Simulation summary

- strontium nickel fluoride Sr2NiF6 (P-3m1): PET-OMat-S (machine-learned potential) cell volume per atom 13 Å3/atom
- MgBeSi2As4 (I-4), neutral Mg-on-Be antisite, 64-atom supercell, elemental reference states: vdW-DF2 (remark: doubtful: it includes the strain energy of another functional's geometry) E_form -0.1 eV
- NbPd4 (I4/m), (100) surface, 15.6 Å film: r2SCAN+rVV10 surface energy per unit area 2.5 J m⁻²
- Ca2NH (R-3m): r2SCAN cell volume per atom 16 Å3/atom [observed: Ca2NH (Fd-3m): volume 16.28 Å³/atom (293 K, diffraction)]